Calculated properties

With PBE, we obtain for Ni2GaSb (Pmn2_1) a V/N of 16 Å3/atom.
Calculations on InSb3SeTe5 (Pm) with PBE+D3(BJ) yield a V/N of 30 Å3/atom.
Calculations on IrPt4Al7 (P2/m) (P = 8 GPa) with PBE yield a V/N of 16 Å3/atom.
With TPSS, we obtain for antifluorite potassium hexachloroplatinate (Fm-3m) a V/N of 29 Å3/atom. In experiments on it, the volume is 25.14 Å³/atom (100 K, diffraction).
With MACE-MPA-0 (machine-learned potential), we obtain for SbGaN2 (R3m) a V/N of 17 Å3/atom.
With PET-OMat-S (machine-learned potential), we obtain for MgMnO2 (C2/m) a V/N of 11 Å3/atom.
With PBE, we obtain for Ga5AlP6 (P3m1) (-1% uniaxial strain along [1-100]) a V/N of 21 Å3/atom.
With PET-OMat-S (machine-learned potential), we obtain for CuZr (Pm-3m) a V/N of 17 Å3/atom.